How well do first-principles methods describe Ag2PbP2O7 (P-1)?

Volume. Calculations give 13.93 Å³/atom with r2SCAN, 14.73 Å³/atom with HSE06, 14.94 Å³/atom with SevenNet-l3i5 (machine-learned potential), 13.71 Å³/atom with PBEsol and 13.93 Å³/atom with the RPA on the volume (on r2SCAN's orbitals). In the lab it is 14.17 Å³/atom (diffraction).